Cr2NiSe4 [#227] by DFT-LDA (remark: doubtful) => theoretical band gap 0.0 eV
Mo2Re [Fmmm], (001) surface, 13.2 Å film by DFT (PBEsol) => theoretical band gap 0.0 eV; vs measured: bulk Mo2Re (phase not stated): band gap 0 eV (a metal, no gap)
Mo2WC3 (010) surface [#8], 8.7 Å film by rev-vdW-DF2 => theoretical band gap 0.0 eV
NbScP2Br2 [#6], 2D sheet, 2 layers by HSE03 => theoretical band gap 1.4 eV
HfSnO4 [C2/m] by HSE06@PBE => theoretical band gap 4.2 eV
MoSeTe [#186], 2D sheet, 1 layer by rev-vdW-DF2 => theoretical band gap 1.3 eV
InSc2N3 (110) surface [#139], 6.7 Å film by vdW-DF-cx => theoretical band gap 1.3 eV
MoSSe [P-3m1], sheet, 2 layers by HSE06@PBE => theoretical band gap 1.4 eV; vs measured: MoSSe (P3m1): optical gap 1.78 eV (film, 1 layer, 0 K, photoluminescence of the neutral exciton)
caesium hexafluorosilicate (110) surface [#225], 12.5 Å film by DFT (PBEsol) => theoretical band gap 6.6 eV
ZnWO4 [C2/c], sheet, 2 layers by rVV10 => theoretical band gap 3.2 eV
BiSbTe3 [P2/m] by HSE06@PBE => theoretical band gap 0.6 eV
SnHfCa2O6 [#14] by HSE06@PBE => theoretical band gap 6.4 eV